Q: What does DFT-LDA give for Ca$_2$F$_2$S in P$\bar{3}$m1?
A: The formation energy is -3.44 eV/atom.

Q: What does rev-vdW-DF2 give for K2AsGeH in P21/m?
A: The volume is 25.6 Å³/atom.

Task: estimate the DFT-LDA result for dicesium oxide (Cs$_2$O) in Pnma (remark: doubtful: it includes the strain energy of another functional's geometry).
Answer: formation energy -1.21 eV/atom
In experiments on Cs2O (hexagonal, R-3m), the formation enthalpy is -346 kJ/mol (298 K).

Task: estimate the optPBE-vdW result for RuNi2AlC in P4/mmm.
Answer: volume 11.6 Å³/atom

Task: estimate the r2SCAN meta-GGA result for AgPd$_4$ in R$\bar{3}$m (-1% uniaxial strain along [11-20]).
Answer: lattice constant c 34.51 Å, density 11.55 g/cm³, mean distance to the nearest neighbour 2.754 Å, shortest distance from Pd to its first shell of neighbours 2.754 Å, longest distance from Pd to its first shell of neighbours 2.841 Å and mean transverse strain 0.364 %

Q: What does WC give for O$_6$PbSn$_2$Sr in I$\bar{4}$2m (+1.5% biaxial strain in the (100) plane)?
A: The mean electron effective mass is 0.42 m_e.

Task: estimate the RPA@r²SCAN result for Al$_3$CuRu$_4$ in R$\bar{3}$m.
Answer: formation energy -0.35 eV/atom

Q: What does MACE-MPA-0 (machine-learned potential) give for uranous-uranic oxide (U$_3$O$_8$) in P$\bar{6}$2m (started as P-62m)?
A: The volume is 15.4 Å³/atom.
When U3O8 (C222) is measured, the volume is 15.08 Å³/atom (diffraction).

Task: estimate the HSE06 hybrid DFT result for AgAlCuNi in Pmmm (remark: doubtful: it includes the strain energy of another functional's geometry).
Answer: formation energy -0.15 eV/atom

Q: What does DFT (PBEsol) give for BiGeI$_6$Tl in P312?
A: The formation energy is -0.63 eV/atom.

Task: estimate the BEEF-vdW result for AuGe$_3$Sr in I4mm.
Answer: formation energy -0.35 eV/atom

Q: What does vdW-DF3-opt1 give for Sn$_3$Ta$_2$Te$_{10}$ in P$\bar{3}$m1 (remark: doubtful: it includes the strain energy of another functional's geometry)?
A: The formation energy is -0.14 eV/atom.